Calculated properties

TiSi2-type titanium digermanide by DFT (r2SCAN) (remark: without LO-TO splitting) → highest Γ-point phonon frequency 314 1/cm
ScPd2Mg2 [P-3m1], on the lattice of ScPd2In2 by DFT (r2SCAN) → N(E) within ~0.2 eV of E_F 0.543 states/eV per atom, unscreened plasma energy averaged over polarisation directions 5.102 eV, intraband plasma energy for polarisation parallel to the basal plane 5.015 eV, free-carrier plasma energy in the c direction 5.271 eV, direction-averaged ρλ 12.06 10⁻¹⁶ Ω m², ab-plane ρ × λ 13.00 10⁻¹⁶ Ω m²
RbAgH2I4 [I222] by r2SCAN+D3(BJ) → volume per atom 33 Å^3/atom
BaVNiAs2 [I-4m2], on the lattice of BaVNiP2 by DFT (LDA) → calculated band gap E_g 0.0 eV
Ni1 Pt1 Si4 [R3̄m] by PET-OMAD-S (machine-learned potential) → volume per atom 15 Å^3/atom
Ca4LaB3O10 [Cm], at 7.5 GPa by DFT (r2SCAN) → lattice parameter a 7.983 angstrom, cell parameter along the b axis 15.69 angstrom, cell length c 3.554 angstrom, D_calc 3.742 g/cm3, average nearest-neighbor distance 1.664 angstrom, minimum first-shell distance around Ca 2.229 angstrom; vs measured: Ca4LaB3O10 (Cm): a = 8.168, b = 16.081, c = 3.63 Å (X-ray diffraction, on the paper's own axes)
Au1 Ca2 Mg1 [P4/mmm] by MACE-MPA-0 (machine-learned potential) → bulk elastic modulus 30 GPa
Pt5 Zn1 [C2/m] by BEEF-vdW → N(E) within ~0.2 eV of E_F 0.963 states/eV per atom
Al2 N3 Sc1 [I4̄m2] by BEEF-vdW → E_f -1.4 eV per atom
Cl1 Lu1 Mo1 O4 [P1̄], +1% (001) biaxial strain by DFT (r2SCAN) → strain energy per atom 1.710 meV atom⁻¹, average in-plane stress (σ_xx + σ_yy)/2 (tensile > 0) 1.587 GPa
Zr2CoSi2 [C2/m], -3% uniaxial strain along [100] by DFT (r2SCAN) → lattice parameter a 9.621 angstrom, cell parameter along the b axis 3.923 angstrom, cell length c 9.413 angstrom, D_calc 6.300 g/cm3, average nearest-neighbor distance 2.465 angstrom, minimum first-shell distance around Si 2.255 angstrom
ordered In₀.₂Ga₀.₆Al₀.₂P [R3m] by DFT (PBEsol) (remark: doubtful) → mean electronic dielectric constant ε_∞ 10.34, long-wavelength index of refraction (isotropic average) 3.215
L12 FePd₃ [Pm3̄m], at a pressure of 2.5 GPa by r2SCAN+rVV10 → net magnetization 1.1 μB per atom; vs measured: FePd3 (Pm-3m) at ambient pressure: saturation moment per atom = 1.09 μB (experimental moment per formula unit)
Ga2CS [I-42d] by DFT (r2SCAN) → calculated smallest direct gap 2.048 eV
Al8 Au3 Pt1 [Pm3̄m] by PET-MAD-S 1.6 (machine-learned potential) → volume per atom 18 Å^3/atom
B3 N2 P1 [Imm2] by DFT (r2SCAN) → volume per atom 8 Å^3/atom
Au2 Co1 O2 S2 Sr2 [I4/mmm] by MACE-MPA-0 (machine-learned potential) → bulk elastic modulus 72 GPa
Al4 As3 In3 P4 [R3m], fixed In₃Al₄P₄Sb₃ cell by DFT (r2SCAN) → calculated band gap E_g 0.6 eV
1T-titanium diselenide, uniaxial strain ∥ [11̄00]: -1.2% by HSE12s → calculated band gap E_g 0.0 eV; vs measured: unstrained TiSe2 (P-3m1): band gap = 0.07 eV
ordered Sn₀.₇₅Ge₀.₂₅O₂ [Immm] by r2SCAN0 → energy relative to the composition-weighted average of GeO₂ and SnO₂ in their P42/mnm forms 38.00 meV atom⁻¹
Sc4In2GaN7 [R3m] by DFT (PBEsol) → static dielectric constant 48
Al1 Ni2 Y1 [P6₃/mmc] by HSEsol → calculated band gap E_g 0.0 eV
tetragonal lanthanum vanadate [I4₁/amd] by DFT (r2SCAN) → volume per atom 15 Å^3/atom; vs measured: LaVO4 (P21/c): volume = 13.90 Å³/atom (293 K, diffraction)
ordered Mg₀.₅Zn₀.₅BeS₂ [P4̄2m], +1% (001) biaxial strain by DFT (PBEsol) → volume per atom 17 Å^3/atom